Computed values

GGA-PBE run on orthorhombic Mg1 O8 Sn1 Ta2 (space group Amm2, No. 38), +0.5% (010) biaxial strain finished: maximum distance from Ta to its first-shell neighbors = 2.151 Å, strain along the (010) plane normal = -0.366 %
GGA-PBEsol run on Ag1 Bi1 Cl4, 2D sheet finished: conduction band minimum below the vacuum level = 4.60 eV
GGA-PBE run on B2 AlRu (space group Pm-3m) finished: lattice constant a = 3.003 Å, mass density = 7.849 g cm⁻³, ⟨dNN⟩ = 2.601 Å [measured: a = 2.992 Å (diffraction), density = 7.87 g/cm³ (CsCl type (B2), theoretical density)]
GGA-PBEsol run on cubic Co1 Ti1 (space group Pm-3m, No. 221) (remark: doubtful) finished: magnetic moment per atom = 0.35 μ_B/atom